Computed values

At the DFT-r2SCAN level, VW4 (space group I4/mmm) shows a V/N of 15.3 Å³ per atom. At the DFT-PBEsol level, TaW2MoN6 (space group Cmcm) shows a V/N of 10.9 Å³ per atom. According to r2SCANh, Ge23N32Te (space group R-3m) has a V/N of 10.0 Å³ per atom. At the DFT-r2SCAN level, YLF (space group Ia-3d) shows a V/N of 12.6 Å³ per atom. Experimentally, LiYF4 (I41/a) has a volume of 11.93 Å³/atom (diffraction). According to DFT-r2SCAN, SrCu2HfO4 (space group P2/c) has a V/N of 15.4 Å³ per atom. According to r2SCAN+rVV10, Hg2(S2)(SO4) (space group P21/m) has a V/N of 15.9 Å³ per atom. At the DFT-r2SCAN level, Ti3Tc3Co (space group Cmcm) shows a V/N of 14.3 Å³ per atom. According to DFT-r2SCAN, IrInSi3P4 (space group P1) has a V/N of 18.0 Å³ per atom. According to DFT-r2SCAN, AlSn3I5Cl4 (space group P-3) has a V/N of 39.1 Å³ per atom. At the DFT-HSE06 level, PbFCl-type zirconium oxysulfide shows a V/N of 13.6 Å³ per atom. As measured, ZrOS (P213) has a volume of 15.40 Å³/atom (diffraction). At the DFT-HSE06 level, Ca3BeV12O32 (space group Cm) shows a V/N of 13.6 Å³ per atom. According to DFT-r2SCAN, orthorhombic lutetium fluoride has a V/N of 11.6 Å³ per atom. According to DFT-r2SCAN, NaNbO3 (space group Cc) has a V/N of 15.2 Å³ per atom. As measured, NaNbO3 (Pbcm) has a volume of 11.88 Å³/atom (diffraction). At the DFT-r2SCAN level, Ti22N29 (space group C2/m) shows a V/N of 10.6 Å³ per atom. At the r2SCAN+rVV10 level, paraelectric lithium niobate shows a V/N of 10.5 Å³ per atom. In the lab, it shows a volume of 10.29 Å³/atom (diffraction). According to DFT-r2SCAN, TiAlGe (space group Cmcm) has a V/N of 15.7 Å³ per atom. According to r2SCAN+U, Ni6SiO8 (space group Fm-3m) has a V/N of 9.5 Å³ per atom. According to DFT-r2SCAN, MnMoN2 (space group Pbcm) has a V/N of 10.1 Å³ per atom. According to r2SCAN+U, Co7AuAs16O48 (space group C2/m) has a V/N of 10.1 Å³ per atom. According to r2SCAN+D4, antimony selenide (space group P-3c1) has a V/N of 28.4 Å³ per atom. Measurements on Sb2Se3 (Pnma) find a volume of 27.09 Å³/atom (diffraction). According to DFT-r2SCAN, zirconium monosilicide (space group P21/c) (non-spin-polarized) has a V/N of 18.5 Å³ per atom. Measurements on ZrSi (Cmcm) find a volume of 17.49 Å³/atom (diffraction). At the r2SCAN+rVV10 level, SbTe2F6 (space group P-1) shows a V/N of 18.5 Å³ per atom. Experiment gives SbTe2F6 (P-1) a volume of 19.62 Å³/atom (diffraction). According to DFT-r2SCAN, aluminum arsenide has a V/N of 22.9 Å³ per atom. In experiments on it, the volume is 22.67 Å³/atom (diffraction). At the r2SCAN+U+rVV10 level, lithium dimolybdate (space group P-1) shows a V/N of 11.3 Å³ per atom.